Simulation summary

crystal; symmetry; case; theory; remark; result; experiment
CdSb (cadmium antimonide); Pbca; -; HSE06+D3; -; "shear modulus (isotropic average) 23.7 GPa; Young's modulus (isotropic average) 62.1 GPa; ν (polycrystalline) 0.310; C11 82.9 GPa; C12 40.1 GPa; C13 32.9 GPa"; -
RuGa₂; Fddd; -; revPBE+D3; -; E_form -0.49 eV/atom; formation enthalpy = -123 kJ/mol, or -0.4249 eV/atom (powder, high-temperature direct synthesis calorimetry)
CsCl-type thallium(I) chloride; -; on the r2SCAN+rVV10 structure; DFT-HSE06; on the structure from r²SCAN+rVV10; ε∞ 4.96; electronic permittivity = 5.1 (CsCl type, infrared reflectivity oscillator fit)
FeSi₂ (iron disilicide); Cmce; -; MS2; -; "P-wave velocity 8.57 km/s; transverse acoustic velocity 5.18 km/s; Debye temperature 741 K"; Debye temperature = 618 K (β, powder, 300 to 850 K, from temperature dependence of Mössbauer absorption area, Mössbauer f-factor)
GdPd; Cmcm; -; B3LYP; -; E_form -1.06 eV/atom; formation enthalpy = -165.2 kJ/mol (powder, direct synthesis calorimetry)
GdCd4O(BO3)3; Cm; -; BLYP; -; calculated bandgap 1.88 eV; -
BaSnS₂; P2₁/c; -; vdW-DF2; it relaxed far from the starting structure; volume per atom 33.0 Å³ per atom; volume = 28.57 Å³/atom (diffraction)
monoclinic gallium sesquisulfide; Cc; -; RPBE; -; E_form -0.63 eV/atom; formation enthalpy = -1.07 eV/atom (298 K)
rock-salt manganese monoxide; -; -; r²SCAN+rVV10; -; volume per atom 10.6 Å³ per atom; volume = 10.98 Å³/atom (diffraction)
Ba3NiSb2O9; P63mc; -; DFT-HSE06; in its own antiferromagnetic order; magnetic moment per atom 0.00 μB per atom; -
Ta₅Ge₃; I4/mcm; -; HSEsol; -; volume per atom 16.1 Å³ per atom; -
β-Na2S2; P63/mmc; -; DFT-HSE06; -; calculated min. direct gap 2.36 eV; -
Nb₃Se₅Cl₇; P2₁/m; on the r2SCAN+rVV10 structure; mTASK; -; calculated bandgap 1.72 eV; band gap = 1.49 eV (monoclinic, 300 K)
spinel cadmium chromite; -; -; revPBE+D3; in its own antiferromagnetic order; magnetic moment per atom 0.00 μB per atom; -
xenotime ytterbium orthophosphate; -; -; optB88-vdW; -; E_form -2.92 eV/atom; formation enthalpy = -1937 kJ/mol (powder, 298 K, oxide-melt drop solution calorimetry)
LiNO3; R-3c; -; r²SCAN+rVV10; -; cohesive energy (Ec) 4.08 eV/atom; -
C15 LuFe2; Fd-3m; -; BEEF-vdW; -; "μ_spin(Lu) 0.34 μ_B; μ_spin(Fe) 2.12 μ_B"; ordered moment = 1.69 μB (polycrystal, for Fe, 4.2 K, 57Fe spin-echo NMR)
Mn3Al2Si3O12; Ia-3d; -; rVV10; -; "C33 277 GPa; C44 79.0 GPa; C66 79.0 GPa"; C44 = 95.2 GPa (spessartite, garnet, single crystal, 298 K, 95 mol% spessartite)
spinel nickel chromite; Fd3̄m; -; r²SCAN0; -; E_form -2.39 eV/atom; formation enthalpy = -1375.7 kJ/mol (cubic, 298 K)
FeB-type hafnium monosilicide; -; -; BEEF-vdW, with its ensemble's spread; -; E_form -0.79 eV/atom; formation enthalpy = -0.737 eV/atom (298 K, listed as formation energy)
Bi3O4Cl; C2/c; -; DFT-HSE06; -; calculated min. direct gap 3.71 eV; -
Heusler Co₂MnSi; Fm3̄m; -; optB88-vdW; -; magnetic moment per atom 1.25 μB per atom; saturation moment per atom = 1.268 μB (L2_1 full Heusler, 4 K, neutron diffraction)
PbCuAsS3; Pmn21; -; r²SCANh; -; calculated bandgap 1.67 eV; band gap = 1.33 eV (295 K)
Bi₆Cu₃S₁₀I; Pnma; -; r²SCAN+D3; -; volume per atom 23.6 Å³ per atom; volume = 23.98 Å³/atom (296 K, diffraction)
cubic yttria; -; -; vdW-DF3-opt2; -; "P-wave velocity 6.79 km/s; transverse acoustic velocity 3.59 km/s; Debye temperature 485 K"; longitudinal speed of sound = 6.876 km/s (polycrystal, 99.99% dense, ultrasonic pulse-echo), transverse speed of sound = 3.609 km/s (cubic, polycrystal, 298 K, resonance), Debye temperature = 465 K (cubic, single crystal)
sphalerite zinc telluride; -; -; DFT-PBE; -; "C33 62.9 GPa; C44 29.7 GPa; C66 29.7 GPa"; C44 = 31.2 GPa (300 K)
rhombohedral boron carbide; -; -; r²SCAN+rVV10; -; "shear modulus (isotropic average) 188 GPa; Young's modulus (isotropic average) 445 GPa; ν (polycrystalline) 0.186; C11 524 GPa; C12 116 GPa; C13 73.7 GPa"; shear modulus = 199 GPa (ceramic), Young's modulus = 448 GPa (rhombohedral), Poisson's ratio = 0.207 (B4C type)
Ir₂S₃ (iridium sesquisulfide); Pbcn; -; DFT-r2SCAN; -; E_form -0.51 eV/atom; formation enthalpy = -234 kJ/mol
rock-salt lead(II) selenide; -; on the r2SCAN+rVV10 structure; DD-r²SCANH; without spin–orbit coupling, which may invert its bands; calculated bandgap 0.80 eV; band gap = 0.27 eV (halite)
Tl₂CdSnSe₄; I4̄2m; -; HSEsol; -; E_form -0.51 eV/atom; -
CsCuS6; P-1; -; optB88-vdW; -; volume per atom 25.4 Å³ per atom; volume = 25.24 Å³/atom (diffraction)
Ni₂Si (dinickel silicide); Pnma; -; MACE-MPA-0 (a learned potential that was trained on PBE), at its own relaxed structure and not DFT's; -; E_form -0.56 eV/atom; formation enthalpy = -140.7 kJ/mol (298 K)